Computed values

When Gd2Pt5Si2 [P4/mmm] is calculated with SevenNet-0 (machine-learned potential), the formation energy per atom is -1.1 eV/atom. We ran r2SCAN+rVV10 on Pb5SnS5Te [P3m1] (-1.5% biaxial strain in the (0001) plane) and found that its lattice strain Δd/d0 of the (0001) planes is 1.631 %. We ran DFT-PBEsol on TaCoRu [P63/mmc] (remark: without LO-TO splitting) and found that its highest Γ-point phonon frequency is 266 cm-1. We ran DFT-PBEsol on Na2AlNiO4 [P2/m] (pressurized to 4 GPa) (remark: not the ground state) and found that its largest single-site spin moment (m_max) is 0.758 μB. We ran DFT-PBEsol on Co4AgFe [Pmm2] and found that its density is 9.481 g/cm3, its mean nearest-neighbour distance is 2.417 Å, its lattice parameter a is 2.566 Å, its lattice parameter b is 3.456 Å, its c-axis lattice parameter is 7.889 Å and its mean Ag-site bond distance (CN = 12) is 2.661 Å. We ran r2SCAN+D3(BJ) on VNb2Pt2S10 [P-3m1] and found that its total magnetic moment per atom is 0.1 Bohr magnetons per atom. When Pd4NiCoSn2 [Pmmm] is calculated with DFT-PBEsol, the wavenumber of the lowest-lying optical phonon at the Brillouin zone centre (negative if imaginary) is 96.20 cm-1. We ran TASK on SrO (strontium oxide) [P63/mmc] and found that its median of the energy distribution of optical transitions is 10.67 eV. In experiments on unstrained GeS0.5Se0.5 (alloy, Pnma), the band gap is 1.28 eV (optical absorption). We ran MS2 on ordered GeS0.5Se0.5 [Pmn21] (-0.8% equibiaxial strain in (010)) and found that its calculated Eg is 0.9 eV. We ran TPSS on LaLuAl2O6 [P4/mmm] (pressurized to 12 GPa) and found that its harmonic mean of the directional hole effective masses is 0.839 m_e. When ScOs2 [Fd-3m] is calculated with DFT (LDA), the density of states within about 0.2 eV of the Fermi energy is 0.947 states/eV per atom, the G_Hill is 51.99 GPa, the Hill-averaged Young's modulus is 146.4 GPa, the elastic stiffness constant C11 is 290.7 GPa, the elastic stiffness constant C12 is 250.0 GPa and the elastic stiffness constant C44 is 95.51 GPa. When Cs2TaCl4I2 [I4/mmm] is calculated with HISS+SOC, the calculated Eg is 0.0 eV. We ran DFT-PBEsol on L12 Pd3Pb and found that its density of states within about 0.2 eV of the Fermi energy is 0.330 states/eV per atom and its mean Fermi velocity ⟨vF⟩ is 2.101 10⁵ m/s. We ran DFT-PBEsol on RbInAs [C2/m] (remark: without LO-TO splitting) and found that its highest Γ-point phonon frequency is 184 cm-1. We ran DFT-r2SCAN on Ir5Ni4 [I4/mmm] and found that its density is 17.05 g/cm3, its mean nearest-neighbour distance is 2.603 Å, its lattice parameter a is 7.871 Å, its c-axis lattice parameter is 3.760 Å and its mean Ir-site bond distance (CN = 12) is 2.641 Å. When Mn (manganese) [Im-3m] (pressurized to 10 GPa) is calculated with MS1 (remark: doubtful), the total magnetic moment per atom is 0.0 Bohr magnetons per atom.